DFT results

GFN1-xTB (tight binding) run on monoclinic Al₂Ga₄P₅Sb (Pm) (remark: without LO-TO splitting) finished: highest Γ-point phonon frequency = 417 cm-1
CHGNet 0.3.0 (machine-learned potential) run on tetragonal MnBaO₂S (P4/mmm) (remark: without LO-TO splitting) finished: highest Γ-point phonon frequency = 333 cm-1
PBE+D3(BJ) run on hexagonal WSeTe (P6₃mc) (remark: without LO-TO splitting) finished: highest Γ-point phonon frequency = 280 cm-1
PBEsol run on cubic perovskite ZrSrO₃ (remark: without LO-TO splitting) finished: highest Γ-point phonon frequency = 570 cm-1
PBE run on GaAlO3 (R32), at 2.5 GPa (remark: without LO-TO splitting) finished: highest Γ-point phonon frequency = 692 cm-1
PBE+D3(BJ) run on hexagonal In₂SeS (P6̄m2) (remark: without LO-TO splitting) finished: highest Γ-point phonon frequency = 272 cm-1
PBEsol run on hexagonal yttrium telluride YTe (P6̄m2) (remark: without LO-TO splitting) finished: highest Γ-point phonon frequency = 183 cm-1
PBE+D3(BJ) run on CdI2-type MgI₂ (P3̄m1), biaxial ε∥ = -1.2%, (0001) plane (remark: without LO-TO splitting) finished: highest Γ-point phonon frequency = 274 cm-1
MACE-MPA-0 (machine-learned potential) run on rhombohedral calcium cobalt zirconium oxide CaCo₂ZrO₆ (R32) (remark: without LO-TO splitting) finished: highest Γ-point phonon frequency = 505 cm-1
PBE run on SiGe (Fmmm) (remark: without LO-TO splitting) finished: highest Γ-point phonon frequency = 467 cm-1 [experimental value: Si0.5Ge0.5 (diamond-type random alloy, Fd-3m): highest zone-centre phonon = 490 cm⁻¹ (film, 300 K, Raman scattering)]
PET-OMAD-S (machine-learned potential) run on rhombohedral lead cadmium tin sulfide Pb₂Cd₂SnS₅ (R3m) (remark: without LO-TO splitting) finished: highest Γ-point phonon frequency = 238 cm-1
PBEsol run on tausonite (TiSrO₃), uniaxial [110] strain of -1.2% (remark: without LO-TO splitting) finished: highest Γ-point phonon frequency = 551 cm-1 [experimental value: unstrained TiSrO3 (cubic perovskite, Pm-3m): highest zone-centre phonon = 546 cm⁻¹ (earlier experimental reports)]